Computed values

GaAlSeS (space group P3m1)
functional: MACE-MPA-0+D3(BJ) (machine-learned potential)
highest zone-center phonon frequency of the computed cell: 421.4 cm^-1

Lu4S2TeSeH4 (space group C2/m)
functional: PBEsol
m_h* (harmonic average over directions): 0.188 mₑ
polycrystalline shear modulus in the Voigt-Reuss-Hill approximation: 75.65 GPa
E_Hill: 178.9 GPa
Poisson's ratio (Hill): 0.182
aggregate compressional wave velocity V_P: 4.648 km s⁻¹

Ti3RuAg4 (space group P4/mmm)
functional: PBEsol
C44: 55.25 GPa
highest spin moment of any atom: 0.496 Bohr magnetons

HgMg4S5 (space group I-4m2)
functional: PET-MAD-S 1.6+D3(BJ) (machine-learned potential)
K_0: 59 GPa

Ce2N2S (space group P-3m1)
functional: r2SCAN+D3(BJ)-ATM+SOC
calculated band gap E_g: 1.1 eV

delafossite PtCoO2, shear strain of +2.25% between the [0001] and [11-20] directions
functional: PBEsol
calculated band gap E_g: 0.0 eV
experimental value: unstrained PtCoO2 (delafossite 3R, R-3m): band gap 0 eV (metallic, no gap)

CoCuIn3 (space group P3m1)
functional: SevenNet-0 (machine-learned potential)
volume per atom: 19 Å³/atom

Hg2Zn3Se2Te3 (space group R3m)
functional: LDA
volume per atom: 28 Å³/atom

Al3PAs2 (space group P3m1)
functional: r²SCAN
electron effective mass m*: 0.32 mₑ

AlB3P2As2 (space group P3m1), +2% (0001) biaxial strain
functional: HSE06
remark: without LO-TO splitting
top zone-centre optical mode: 767 cm^-1

NbCuNi6 (space group Cmmm), under biaxial strain of -3% in the (001) plane, other dimensions fixed
functional: PET-OMAD-S (machine-learned potential)
remark: without LO-TO splitting
top zone-centre optical mode: 323 cm^-1

Na2Sb2STe2Se (space group P1)
functional: r²SCAN
remark: without LO-TO splitting
top zone-centre optical mode: 322 cm^-1